Simulation summary

As measured, InP (zinc blende (B3), F-43m) has a highest zone-centre phonon of 306.9 cm⁻¹ (confocal micro-Raman). With PBEsol, we obtain for wurtzite indium phosphide (space group P6_3mc) (remark: without LO-TO splitting) a highest-frequency Γ mode without LO–TO splitting of 329 cm^-1. Calculations on SnHfO4 (space group Cmmm) with PBE (remark: doubtful; without LO-TO splitting) yield a highest-frequency Γ mode without LO–TO splitting of 741 cm^-1. Calculations on C1b MnPtSn with MACE-MPA-0 (machine-learned potential) (remark: without LO-TO splitting) yield a highest-frequency Γ mode without LO–TO splitting of 155 cm^-1. With PBE, we obtain for L10 NiFe (space group P4/mmm) (biaxially strained by +1% in the (001) plane, cell otherwise fixed) (remark: without LO-TO splitting) a highest-frequency Γ mode without LO–TO splitting of 276 cm^-1. With PET-OMAD-S (machine-learned potential), we obtain for Pt3NiAl4 (space group R3) (ε_biax = +0.5% in the (0001) plane) (remark: without LO-TO splitting) a highest-frequency Γ mode without LO–TO splitting of 358 cm^-1. With PBE, we obtain for Ti2VCN2 (space group P-3m1) (remark: doubtful; without LO-TO splitting) a highest-frequency Γ mode without LO–TO splitting of 666 cm^-1. With r2SCAN, we obtain for NbAl (space group P-6m2) (remark: without LO-TO splitting) a highest-frequency Γ mode without LO–TO splitting of 342 cm^-1. Calculations on D022 vanadium trialuminide (ε_biax = +1.2% in the (001) plane) with r2SCAN (remark: without LO-TO splitting) yield a highest-frequency Γ mode without LO–TO splitting of 383 cm^-1.